Simulation summary

| Crystal | Space group | Functional | Formation enthalpy [eV/atom] | observed |
|---|---|---|---|---|
| SrSn3 intermetallic | R-3m, rhombohedral | r²SCAN | -0.4 | - |
| gamma-aluminum oxide hydroxide | Cmc2_1, orthorhombic | r²SCAN | -2.5 | formation enthalpy = -995.3 kJ/mol (powder, high-temperature oxide-melt calorimetry) |
| Mn3Fe3BAs2 | P-62m | r²SCAN | -0.3 | - |
| FeSnSe2 | P-3m1 | GGA-PBE | -0.3 | - |